crystal, space group, system, functional, remark, volume [Å³/atom], measured
CsRb3Zn2Sn2, "Pm, no. 6", -, GGA-PBEsol, -, 39.0, -
PNO2F6, "C2/m, no. 12", ε_biax = -1% in the (001) plane, r2SCAN+D3(BJ), -, 11.2, -
Ta2NbW5, "Fmm2, no. 42", -, GGA-PBEsol, -, 16.3, -
SnZn4Se5, "I-4m2, no. 119", -, PET-MAD-S 1.6 (machine-learned potential), -, 25.2, -
Co2WGe3, "P-4m2, no. 115", -, SCAN+rVV10, -, 14.3, -
Li2ReBr6, "P-31m, no. 162", -, DFT-LDA, not the ground state, 23.3, -
C15 ZrCo2, "Fd-3m, no. 227", ε_biax = +1.5% in the (001) plane, r²SCAN, -, 13.5, unstrained ZrCo2 (Fd-3m): volume 13.89 Å³/atom (diffraction)
Mn6FeAlO2, "Fm-3m, no. 225", -, MS-B86bl, -, 12.2, -
VCu3, "Pm-3m, no. 221", -, r²SCAN, -, 12.6, -
K2NiH4, "I4/mmm, no. 139", -, PET-OMat-S (machine-learned potential), -, 17.5, -
AgP3O8, C2/m, -, TPSS, -, 13.0, -
C4H6N2Te2Ge, "Pmmn, no. 59", -, r2SCAN+D3(BJ), -, 16.4, -
PtCuF4, Immm, -, SevenNet-0 (machine-learned potential), -, 14.0, -
WRu5Al4, "P4/mmm, no. 123", -, r²SCAN, -, 13.6, -
stannite Cu2CdGeTe4, -, -, PET-OMat-S (machine-learned potential), -, 29.5, -
4H-SiC, P63mc, started as P63mc (form 2), PET-OMAD-S (machine-learned potential), -, 10.4, SiC (R3m): volume 10.36 Å³/atom (diffraction)
Mn2Fe3Co2, "Cm, no. 8", -, MACE-MPA-0 (machine-learned potential), -, 11.3, -
SrFe2Se6, P-31m, at 1 GPa, PET-OMat-S (machine-learned potential), -, 22.2, -
CdSiO3, "R-3, no. 148", -, HSE, -, 10.4, "CdSiO3 (P21/c): volume 12.62 Å³/atom (293 K, diffraction)"
Pd6SbTe2, "I4mm, no. 107", ε_biax = +1% in the (001) plane, r2SCAN+rVV10, -, 19.0, -
PbHfSe3, Pm-3m, -, r2SCAN50, -, 26.8, -
Rb2LaReN4, "I-4, no. 82", pressurized to 0.5 GPa, GGA-PBEsol, -, 20.7, -
Rb2SeCl4Br2, "I4/mmm, no. 139", -, r²SCAN, -, 30.0, -
MgMnW2O8, "P2, no. 3", FM configuration, GGA-PBEsol, -, 11.0, -
HgGaSSe, P63mc, -, rev-vdW-DF2, -, 23.9, -
TiPt2Al, "P4/mmm, no. 123", -, r²SCAN, -, 14.8, -
CdZnTe2, R3m, -3% biaxial strain in the (0001) plane, PET-OMat-S (machine-learned potential), -, 31.5, -
NaHg, "Pmma, no. 51", "4 GPa, relaxed from Cmcm", PET-OMat-S (machine-learned potential), -, 22.3, NaHg (Cmcm) at ambient pressure: volume 25.26 Å³/atom (diffraction)
VPtAl, P63/mmc, spins alternating (10-10) planes, optPBE-vdW, -, 14.7, -
Zr2Ag2Mg3Sn, "Fmmm, no. 69", -, SevenNet-0 (machine-learned potential), -, 20.7, -
CoNi4Al5, P3m1, at 2 GPa, r2SCAN+rVV10, -, 12.3, -
Sr2Zn2GeSn, "P-6m2, no. 187", -, HSE, -, 26.7, -